Computed values

crystal; symmetry; case; method; remark; electron affinity [eV]; expt.
GeSb2Te4; R3m; sheet, 1 layer; rev-vdW-DF2; doubtful; 4.38; -
Al3P2As; Pmn2_1; (100) slab, 3.9 Å film; PBE; -; 3.74; -
HgSe; -; (110) film, about 9 Å thick, with Te for the outermost Se; PBEsol; -; 4.36; -
InGa2As3; Imm2; (010) slab, 12.2 Å film; PBE; -; 4.27; -
Pt2SSe3; C2/m; freestanding sheet, 1 layer; PBE+D3(BJ); -; 4.48; -
2H-GeC; -; (10-10) slab, 8.4 Å film, hydrogen-capped; LDA; -; 1.79; -
wurtzite GaN; -; (10-10) slab, 11.0 Å film; HSE06@PBE; -; 3.71; electron affinity = 4.06 eV ((10-10) face, scanning tunnelling spectroscopy in vacuum)
GeSiO4; P2/c; (001) slab, 9.3 Å film; PBEsol; -; 3.97; -